First-principles data

vacancy-ordered double perovskite Cs2TiCl6, under an applied pressure of 3 GPa; PET-OMat-S+D3(BJ) (machine-learned potential); volume per atom 25.9 Å³ per atom [measured: Cs2TiCl6 (Fm-3m) at ambient pressure: volume = 29.64 Å³/atom (diffraction)]
hexagonal TaSi2; LDA (remark: doubtful: it includes the strain energy of another functional's geometry); total-energy difference E − E_P6422 0.01 meV per atom
BaHfTi2O7 (#74); LDA; mh* (harmonic average over directions) 0.665 m0
Ag5NBr2 (#166); PBEsol; heat of formation 0.32 eV per atom
CrVO4-type PVO4, uniaxial [100] strain of -3.6%; PET-OMat-S (machine-learned potential) (remark: not the ground state); strain energy per atom 10.07 meV per atom; uniaxial normal stress (compression negative) -7.868 GPa
K2NaCl3 (I4/mmm), -3% biaxial strain in the (001) plane; vdW-DF-cx; electron band mass 0.45 m0
L12-ordered Fe3Pt; r2SCAN; magnetization M 2.29 μB/atom [measured: saturation moment per atom = 2.24 μB (Cu3Au type, 0 K, ordered state)]
Na2GeS3 (Cmc21); PBEsol; electron band mass 0.42 m0
RbAuC2N2 (#148), (0001) biaxial strain, ε = -0.8%; PBE; strain energy per atom 0.198 meV per atom; mean in-plane stress (negative in compression) -0.070 GPa
TaSi3C2Ge2 (Cm); MACE-MPA-0 (machine-learned potential) (remark: without LO-TO splitting); highest optical phonon frequency at Γ 695 cm⁻¹
Zr3S2Se4 (#164); LDA (remark: doubtful: the gap is so narrow that the bands may be inverted); electron band mass 0.46 m0
high cristobalite (SiO2), +2% (110) biaxial strain, out-of-plane dimension fixed; PET-OMAD-S+D3(BJ) (machine-learned potential); strain energy per atom 13.98 meV per atom; mean in-plane stress (negative in compression) 6.316 GPa
3R-NbSe2; r2SCAN+rVV10; volume per atom 22.4 Å³ per atom [measured: volume = 21.62 Å³/atom (diffraction)]
rhombohedral KNbO3 (R3m); PBE; volume per atom 13.4 Å³ per atom [measured: KNbO3 (P4mm): volume = 12.98 Å³/atom (diffraction)]
ZnP3 (#166); r2SCAN; heat of formation 0.04 eV per atom
AlB5As6 (Amm2); PBE+D3; heat of formation 0.48 eV per atom
LaSbIn2O6 (#164); LDA; calculated Eg^dir 2.305 eV
K2Sb2TiS6 (#147); MACE-MPA-0 (machine-learned potential); Voigt–Reuss–Hill shear modulus 13.10 GPa; E_Hill 34.50 GPa; elastic tensor component C11 66.64 GPa; elastic tensor component C12 31.59 GPa; elastic tensor component C13 13.85 GPa; elastic tensor component C33 43.50 GPa
ilmenite-type ZnSnO3 (#148), +3% (0001) biaxial strain, out-of-plane dimension fixed; PBEsol; strain energy per atom 25.55 meV per atom; mean in-plane stress (negative in compression) 11.45 GPa
GaP (#194); LDA; calculated Eg^dir 0.656 eV [measured: GaP (zincblende, F-43m): smallest direct gap = 2.78 eV (300 K)]
Ga5PAs4 (R3m); PBE (remark: doubtful: it includes the strain energy of another functional's geometry); heat of formation -0.34 eV per atom
PtCu5 (#164); PBEsol; heat of formation -0.03 eV per atom
LaFeS3 (#221); PBE; DOS within ~0.2 eV of EF 0.735 states/eV per atom; spin polarisation near the Fermi level -68.66 %; highest spin magnetic moment among all atomic sites 2.449 Bohr magnetons
BaTiO2S (#25), (010) biaxial strain, ε = -1.6%; PBEsol; lowest optical-branch frequency at the BZ center (negative for an imaginary mode) -68.24 cm⁻¹
TiSSe, two-dimensional (2D) nanosheet; LDA; average nearest-neighbor distance ⟨dNN⟩ 2.421 Å; vertical height h between the lowest and highest atoms 2.966 Å; a 3.371 Å; ⟨d⟩ from the Ti site to its 6 NNs 2.449 Å
Co2AlNi (#187); RPBE (remark: doubtful: it includes the strain energy of another functional's geometry); heat of formation -0.04 eV per atom
B2NP (#160); PET-OMAD-S (machine-learned potential); compression modulus 220 GPa
Ni2Cu3Al5 (#123), strained +3% in shear between [001] and [100]; PBE; average nearest-neighbor distance ⟨dNN⟩ 2.512 Å; shortest center-to-vertex distance in the Al coordination polyhedron 2.480 Å; distance from Al to its farthest first-shell neighbor 3.080 Å
Ba2NbTiO6 (#123), +2% (110) biaxial strain, out-of-plane dimension fixed; PBEsol; average nearest-neighbor distance ⟨dNN⟩ 2.200 Å; shortest center-to-vertex distance in the Ti coordination polyhedron 2.039 Å; distance from Ti to its farthest first-shell neighbor 2.070 Å
La2MnAlO6 (#123), under an applied pressure of 4 GPa; PBEsol; DOS within ~0.2 eV of EF 0.204 states/eV per atom; spin polarisation near the Fermi level 64.92 %
Na2BaSnO4 (P-6m2); PBE+D3(BJ) (remark: doubtful: it includes the strain energy of another functional's geometry); heat of formation -1.78 eV per atom
ordered PbS0.2Te0.8 (#139); GFN1-xTB (tight binding); volume per atom 28.7 Å³ per atom